Calculated properties

Crystal  Space group  System  expt.  Functional  Result
cubic GaMnNi2  Fm-3m  -  -  CHGNet 0.3.0 (machine-learned potential)  average volume per atom 12 Å³ per atom
monoclinic Sb2O5 (antimonic oxide)  P21/c  -  -  DFT-r2SCAN  shortest O nearest-neighbour distance 1.881 angstrom; distance from oxygen to the furthest atom in its first coordination sphere 2.148 angstrom
monoclinic BAsO4 (boron arsenate)  P21  P = 15 GPa  BAsO4 (P3121) at ambient pressure: volume 10.25 Å³/atom (diffraction)  PET-OMAD-S (machine-learned potential)  average volume per atom 10 Å³ per atom
simple cubic germanium  -  -  Ge (Fd-3m): volume 22.63 Å³/atom (298 K, diffraction)  vdW-DF  average volume per atom 22 Å³ per atom